Calculated properties

With GFN1-xTB (tight binding), we obtain for GaO (gallium(II) oxide) (space group Immm, #71) (remark: doubtful: it relaxed to a cell whose proportions differ from the given one's by over 8%) an average volume per atom of 14.6 Å³/atom.
Calculations on Sn3GeO8 (space group Immm, #71) with optB88-vdW yield an average volume per atom of 12.0 Å³/atom.
Calculations on Hf2SiAsTe2 (space group P-4m2, #115) with rVV10 yield an average volume per atom of 23.8 Å³/atom.
Calculations on PbTiO3 (space group P21/m) (-1.5% biaxial strain in the (100) plane) with r2SCAN yield an average volume per atom of 15.0 Å³/atom. Measurements on unstrained PbTiO3 (P4mm) find a volume of 12.68 Å³/atom (298 K, diffraction).
With SCAN+rVV10, we obtain for BaAuCuGe2 (space group I-4m2, #119) an average volume per atom of 20.9 Å³/atom.
With MACE-MPA-0 (machine-learned potential), we obtain for Zr4CoCu (space group Cmmm, #65) an average volume per atom of 18.9 Å³/atom.
Calculations on Na3Ag2F4Br (space group Cm) with r²SCAN+D3(BJ) yield an average volume per atom of 15.6 Å³/atom.
Calculations on SrCaO2 (space group R-3m, #166) ((11-20) biaxial strain, ε = -3%) with PET-OMat-S (machine-learned potential) yield an average volume per atom of 15.2 Å³/atom.
Calculations on Fe5Ge (space group P-3m1, #164) with r2SCAN yield an average volume per atom of 12.0 Å³/atom.
Calculations on YTi2 (space group R-3m, #166) with optB86b-vdW yield an average volume per atom of 21.0 Å³/atom.
Calculations on LaOsSi3 (space group I4mm) with WC yield an average volume per atom of 18.1 Å³/atom.
Calculations on Hf2Nb4CN5 (space group P3m1, #156) with r2SCAN yield an average volume per atom of 11.2 Å³/atom.
Calculations on alpha-elemental tin ((111) biaxial strain, ε = +1%) with optB88-vdW yield an average volume per atom of 37.1 Å³/atom. When unstrained Sn (Fd-3m) is measured, the volume is 34.19 Å³/atom (diffraction).
Calculations on AgNi3AuSn (space group R3m, #160) with PET-OMat-S (machine-learned potential) yield an average volume per atom of 15.3 Å³/atom.
Calculations on MnNi2 (space group Fd-3m, #227) with HSEsol (remark: not the ground state) yield an average volume per atom of 12.1 Å³/atom.
With rev-vdW-DF2, we obtain for WMoS3Se (space group P3m1, #156) (pressurized to 4 GPa) an average volume per atom of 17.4 Å³/atom.